DFT results

Compound & Symmetry & System & experiment & Functional & Remark & Result \\
\hline
SeO$_2$ & P2$_1$2$_1$2$_1$, #19 & - & - & PET-OMAD-S (machine-learned potential) & - & bulk modulus B$_0$ 17 GPa \\
Na$_2$GeBr$_2$Cl$_2$ & Cmmm, #65 & uniaxial [010] strain of +3%, laterally clamped & - & GGA-PBEsol & without LO-TO splitting & highest optical phonon frequency at Γ 207 cm^-1 \\
Cd$_2$In$_2$O$_5$ & R3m, #160 & - & - & r²SCAN & - & effective mass of electrons 0.14 m_0 \\
FeAl & Imma, #74 & P = 6 GPa & FeAl (Pm-3m) at ambient pressure: volume = 12.32 Å³/atom (diffraction) & r²SCAN & doubtful: the cells may differ in a second way, such as a distortion that only some of them made, so their differences needn't come from the stated change & average volume per atom 12.3 Å^3/atom \\
In$_2$GaAlP$_4$ & P$\bar{4}$m2, #115 & - & - & r2SCAN0 & - & theoretical minimum vertical band gap 3.026 eV \\
Sn$_3$Ge$_8$Pb & P3m1, #156 & -2.25% (11$\bar{2}$0) biaxial strain, out-of-plane dimension fixed & - & GFN1-xTB (tight binding) & - & lowest optical phonon frequency at Γ (imaginary shown as negative) 16.51 cm^-1 \\
CaIrZn & Imma, #74 & - & - & optB86b-vdW & - & near-Fermi-level density of states (DOS, window half-width ≈ 0.2 eV) 0.714 states/eV per atom \\
Cu2ZnZrSe4 & I-42m & +1.5% shear strain between [001] and [100] & - & MACE-MPA-0 (machine-learned potential) & - & strain energy 0.143 meV per atom; τ 0.127 GPa \\